DFT results

formula, symmetry, system, method, result, experiment
FeNi2, "I4/mmm, no. 139", "+2.4% (001) biaxial strain, out-of-plane dimension fixed", GGA-PBEsol, DOS near EF (about ±0.2 eV) 0.814 states/eV per atom; average Fermi velocity 3.696 10⁵ m/s; spin polarization ratio near the Fermi energy -56.66 %; highest spin magnetic moment among all atomic sites 2.642 μ_B; elastic strain energy 16.40 meV per atom; mean in-plane stress (negative in compression) 9.884 GPa, -
LiIrIn2, "Fm-3m, no. 225", -, GGA-PBE, atomic volume 17.4 Å³/atom, volume 16.88 Å³/atom (diffraction)